Calculated properties

β-InSe in P6_3/mmc by DD-r2SCANH => calculated electronic band gap 1.6 eV; vs experiment: band gap 1.34 eV (as the energy of the lowest free exciton, at 17 K, by optical absorption, on a single crystal)
t-HfO2 by PBE0 => calculated electronic band gap 7.1 eV; vs experiment: HfO2 (monoclinic, P21/c): band gap 5.31 eV (powder, 300 K, diffuse reflectance)